{"formula": "orthorhombic SiS2", "sg": "Ibam", "case": "-1% uniaxial strain along [100]", "xc": "HSE06+D3", "lattice constant a [Å]": 5.510, "lattice constant b [Å]": 10.23, "lattice constant c [Å]": 5.534, "density [g/cm³]": 1.963, "mean distance to the nearest neighbour [Å]": 2.125, "shortest distance from S to its first shell of neighbours [Å]": 2.125, "experiment": "SiS2 (Ibam): a = 5.564 Å (structure determination, on the paper's own axes); unstrained SiS2 (orthorhombic, Ibam): density 2.02 g/cm³"}